YSi2 [P6/mmm]
functional: DFT-PBEsol
density of states within about 0.4 eV of the Fermi level: 0.536 states/eV per atom

CaSiN2 [I-42d], Bi-on-Si substitution (BiSi), 1 out of 16
functional: DD-r²SCANH
calculated gap between filled and empty levels: 2.029 eV
net spin moment of the cell: 1 μB
largest spin moment on one atom: 0.179 μB

Sc4PdNi3 [R-3m]
functional: DFT-PBEsol
density of states within about 0.2 eV of the Fermi level: 0.679 states/eV per atom
shear modulus (Hill average): 46.53 GPa
Young's modulus (Hill average): 123.7 GPa
elastic constant C11: 184.5 GPa
elastic constant C12: 90.93 GPa
elastic constant C13: 86.98 GPa

VNi, slab cut parallel to the (110) plane, thickness ≈ 9 Å, indexed as {100} in the underlying cubic cell, Pd substituted for the outermost Ni
functional: DFT-PBEsol
work function: 4.7 eV

Sr2ScSbO6 [P21/c]
functional: PET-OMAD-S (machine-learned potential)
volume: 13 Å³ per atom

Ba2BiNbO6 [R-3], neutral Ba vacancy (VBa), supercell of 30 atoms
functional: DD-RSH-CAM
calculated widest gap near the Fermi level: 2.345 eV
calculated gap between filled and empty levels: 2.345 eV
observed: Ba2BiNbO6 (double perovskite, R-3): band gap = 2.8 eV (film, 300 K, UV-vis-NIR absorption)

SnSi5 [P3m1], neutral Sn vacancy (VSn) (site 1 of 2), supercell of 36 atoms
functional: DFT-r2SCAN
density of states within about 0.4 eV of the Fermi level: 0.156 states/eV per atom

MgCdZn2Te4 [P3m1], (11-20) slab, 6.6 Å slab
functional: DFT-PBEsol
surface energy: 0.3 J/m²

Sc2CrO6 [I-42m]
functional: DD-r²SCANH
onset of strong absorption (10 per μm): 4.113 eV
reflectance at 589 nm: 15.72 %
refractive index at 589 nm: 2.314
extinction coefficient at 589 nm: 0.000
refractive index at 193 nm: 1.927
extinction coefficient at 193 nm: 0.779

Sn4GeS5Se5 [Cm], 2D sheet, 1 monolayer
functional: HISS+SOC
remark: doubtful
electron affinity: 5.4 eV

Ba4SbTe2Br [I4/mmm], (100) slab, 3.4 Å slab
functional: SCAN
ionization energy: 3.1 eV

W2MoS6 [Cm], 2D sheet, 2 layers thick
functional: r²SCAN+D3(BJ)
cleavage energy: 0.5 J/m²

BaAg2BiAs [P4/nmm], (100) surface, 7.0 Å film
functional: HSEsol
calculated band gap: 0.0 eV

Tl2CN2 [P-1], neutral N-on-C antisite (NC) (site 2 of 2), supercell of 30 atoms
functional: DFT-HSE06
calculated widest gap near the Fermi level: 2.135 eV
calculated gap between filled and empty levels: 0.000 eV

SrScPd2Al [I-4m2]
functional: DFT-PBEsol
lowest optical phonon at the zone centre (negative if imaginary): 104.7 cm⁻¹

YB [Cmcm], (100) slab, 8.8 Å slab
functional: HISS
remark: doubtful: it includes the strain energy of another functional's geometry
surface energy: 1.8 J/m²

BaIrAlO6 [P312], (11-20) slab, 10.1 Å slab
functional: HSEsol
ionization energy: 6.8 eV

As2O3, 2D sheet
functional: DFT-PBEsol
calculated widest gap near the Fermi level: 3.719 eV
calculated gap between filled and empty levels: 3.719 eV

La4HfAs5 [I4], (100) slab, 9.4 Å slab
functional: MS1
remark: doubtful: it includes the strain energy of another functional's geometry
surface energy: 0.9 J/m²

EuZnSbF, slab cut parallel to the (100) plane, ~8 Å thick, outermost Sb replaced by As
functional: DFT-HSE06
electron affinity: 1.9 eV

Cs2UO4 [I4/mmm], (100) slab, 8.7 Å slab
functional: DFT-PBEsol
electron affinity: 2.2 eV

Y2SnN [P6_3/mmc], (11-20) slab, 8.7 Å slab
functional: DFT-r2SCAN
surface energy: 1.2 J/m²

BaPd2Ga [P6_3/mmc]
functional: DFT-r2SCAN
density of states within about 0.2 eV of the Fermi level: 0.453 states/eV per atom

Cu2In [Fd-3m], Cd-on-In substitution (CdIn), 1 out of 8
functional: vdW-DF-cx
remark: doubtful: it includes the strain energy of another functional's geometry
substitution energy: 0.1 eV

Sr2NiCuP2 [P-6m2], neutral P vacancy (next to 3 Cu), 24-atom cell
functional: r²SCAN+SOC
remark: doubtful
density of states within about 0.4 eV of the Fermi level: 0.365 states/eV per atom

YSc5AlN7 [Cm], P-on-N substitution (PN) (site 2 of 7), 1 out of 14
functional: SCAN+rVV10
remark: doubtful: it includes the strain energy of another functional's geometry
substitution energy: 2.4 eV

PdCuSn4 [Fmmm]
functional: optB88-vdW
density of states within about 0.4 eV of the Fermi level: 0.426 states/eV per atom

InNbO4 [I4_1/a]
functional: MACE-MPA-0 (machine-learned potential)
remark: doubtful: the cell is unstable against strain in DFT
elastic constant C11: 106.5 GPa
elastic constant C12: 292.9 GPa
elastic constant C13: 73.99 GPa
elastic constant C33: 129.6 GPa
elastic constant C44: -19.04 GPa

La4Y2O9 [P1], N-on-O substitution (NO) (site 8 of 9), 1 out of 18
functional: DFT-r2SCAN
net spin moment of the cell: 1 μB
largest spin moment on one atom: 0.716 μB

Bi2Sb2S3Se3 [Pmc2_1], 2D sheet, 1 monolayer
functional: r²SCAN+D3(BJ)
electron effective mass: 0.17 electron masses

Al4HfZr2C6 [R-3m], (10-11) slab, 8.6 Å slab
functional: HSEsol
work function: 4.2 eV

In2Au4SbBi [I4/mmm], neutral Au-on-Sb antisite, 32-atom cell
functional: DFT-PBEsol
remark: doubtful: it relaxed to a cell whose proportions differ from the given one's by over 8%
density of states within about 0.4 eV of the Fermi level: 0.414 states/eV per atom